DFT results

Task: estimate the r²SCAN result for RbTlF4 (Pbcm).
Answer: formation energy -2.40 eV per atom

Q: What does r²SCAN give for La<sub>2</sub>Pd<sub>4</sub>Ge<sub>3</sub>As (No. 99)?
A: The formation energy is -0.93 eV per atom.

Q: What does r²SCAN give for Ca<sub>4</sub>AsS<sub>2</sub>Cl (No. 139)?
A: The formation energy is -2.19 eV per atom.

Task: estimate the r²SCAN result for Y<sub>2</sub>Au<sub>4</sub>Zn<sub>5</sub> (No. 69).
Answer: formation energy -0.55 eV per atom

Task: estimate the r2SCAN+U result for SrMnO(BO<sub>3</sub>) (No. 62).
Answer: formation energy -2.75 eV per atom

Q: What does r²SCAN give for Zr<sub>4</sub>Co<sub>3</sub>Ni (No. 25)?
A: The formation energy is -0.27 eV per atom.

Q: What does r²SCAN give for Hf<sub>4</sub>GaC<sub>2</sub>P (No. 187)?
A: The formation energy is -1.03 eV per atom.

Task: estimate the r²SCAN result for Mg<sub>5</sub>Au<sub>4</sub>Ga (No. 123).
Answer: formation energy -0.51 eV per atom

Task: estimate the r²SCAN result for LaPd4CuGa2 (R-3m).
Answer: formation energy -0.66 eV per atom

Task: estimate the r²SCAN result for Ba<sub>2</sub>Al<sub>3</sub>Si (No. 25).
Answer: formation energy -0.37 eV per atom

Q: What does r²SCAN give for Nb<sub>6</sub>MoPt (No. 200)?
A: The formation energy is -0.24 eV per atom.

Q: What does r2SCAN+rVV10 give for KNaCdTe2 (I-4m2)?
A: The formation energy is -0.92 eV per atom.

Q: What does r2SCAN+U give for FeNb3(PO4)6 (R3)?
A: The formation energy is -2.63 eV per atom.

Q: What does r²SCAN give for TaIrSi (No. 62)?
A: The formation energy is -0.88 eV per atom.

Q: What does r²SCAN give for Li<sub>2</sub>PbSiSe<sub>4</sub> (No. 8)?
A: The formation energy is -0.93 eV per atom.

Task: estimate the r2SCAN+U result for CsKPuCl6 (Cc).
Answer: formation energy -2.21 eV per atom

Task: estimate the r2SCAN+rVV10 result for RbNaPaBr<sub>6</sub> (No. 163).
Answer: formation energy -1.80 eV per atom

Q: What does r²SCAN give for NbPd<sub>12</sub>Cu<sub>3</sub> (No. 123)?
A: The formation energy is -0.17 eV per atom.

Q: What does r2SCAN+U give for Fe<sub>3</sub>P<sub>6</sub>O<sub>20</sub> (No. 20)?
A: The formation energy is -2.18 eV per atom.

Q: What does r²SCAN give for Ca<sub>5</sub>YIn<sub>6</sub> (No. 71)?
A: The formation energy is -0.58 eV per atom.

Task: estimate the r2SCAN+rVV10 result for CoPt<sub>3</sub>O<sub>8</sub> (No. 166).
Answer: formation energy -0.70 eV per atom

Task: estimate the r²SCAN result for La<sub>2</sub>Ag<sub>3</sub>Zn (No. 25).
Answer: formation energy -0.32 eV per atom

Task: estimate the r²SCAN result for orthorhombic SrPbO<sub>3</sub> (No. 62).
Answer: formation energy -1.93 eV per atom
Experimentally, SrPbO3 (Pnma) has a formation enthalpy of -949.4 kJ/mol, or -1.968 eV/atom (powder, 298.15 K, isoperibol solution calorimetry in 6M HCl).

Q: What does r2SCAN+U give for NiFe<sub>3</sub>Sb<sub>2</sub>(PO<sub>4</sub>)<sub>6</sub> (No. 146)?
A: The formation energy is -2.06 eV per atom.